First-principles data

formula & symmetry & system & theory & remark & result & lab value \\
\hline
BaLaO$_2$Cl & P4mm, no. 99 & - & HSE06 & - & calculated band gap 4.6 eV & - \\
CaThI2Br4 & C2 & - & r²SCAN+D3(BJ) & - & density 4.522 g/cm³; mean distance to the nearest neighbour 2.904 Å; lattice constant a 7.179 Å; lattice constant b 12.52 Å; lattice constant c 7.172 Å; β of the conventional cell 105.5 ° & - \\
CaLaCoGa & F$\bar{4}$3m, no. 216 & - & HSEsol & not the ground state & lowest optical phonon at the zone centre (negative if imaginary) 87.42 cm⁻¹ & - \\
MgYZn$_2$ & Fm$\bar{3}$m, no. 225 & - & LDA & - & volume 18 Å³/atom & - \\
LiBiH$_6$ & P312, no. 149 & - & HISS+SOC & - & lowest optical phonon at the zone centre (negative if imaginary) 220.1 cm⁻¹ & - \\
villiaumite (sodium fluoride) & - & -3% biaxial strain in the (111) plane & PBEsol & - & volume 12 Å³/atom & unstrained NaF (Fm-3m): volume = 12.44 Å³/atom (303 K, diffraction) \\
zinc blende ZnS & - & -2% biaxial strain in the (110) plane & PBEsol on HSE06 bands with spin–orbit coupling & - & electron mobility at 300 K (mean over directions) 466.3 cm²/(V s); electron mobility at 300 K (in the strained plane, on average) 453.1 cm²/(V s); electron mobility at 300 K (normal to the strained plane) 492.5 cm²/(V s); hole mobility at 300 K (mean over directions) 65.57 cm²/(V s); hole mobility at 300 K (in the strained plane, on average) 84.77 cm²/(V s); hole mobility at 300 K (normal to the strained plane) 27.16 cm²/(V s) & unstrained ZnS (sphalerite, F-43m): electron mobility = 180 cm²/(V s) (298 K); unstrained ZnS (β, zincblende, F-43m): hole mobility = 10 cm²/(V s) \\
MgCdS$_2$ & Pmmn, no. 59 & - & PET-OMat-S (machine-learned potential) & - & volume 19 Å³/atom & - \\
VMoSe$_3$Te & P3m1, no. 156 & - & LDA & - & largest spin moment on one atom 0.649 μB & - \\
TlPS2Se2 & P1 & - & HSE06 & doubtful & hole mass (harmonic mean over directions) 0.726 m_e & - \\
TlO3Cl & R3m & - & r²SCAN & - & calculated smallest direct gap 4.926 eV & - \\
RhCuTe4 & P2/m & - & OFR2 & - & density of states within about 0.2 eV of the Fermi level 0.331 states/eV per atom & - \\
LiZrRhSn & F$\bar{4}$3m, no. 216 & -2.25% biaxial strain in the (001) plane & revTPSS & - & calculated band gap 1.3 eV & - \\
MgPbSSe & P4/mmm, no. 123 & - & MS-B86bl & - & calculated band gap 0.0 eV & - \\
ZrTiSn & P4/nmm & - & optB88-vdW & - & volume 21 Å³/atom & - \\
Rb2MnGeS4 & I-42m & - & r²SCAN & - & highest zone-centre vibration of the computed cell 385.8 cm⁻¹; largest spin moment on one atom 4.409 μB & - \\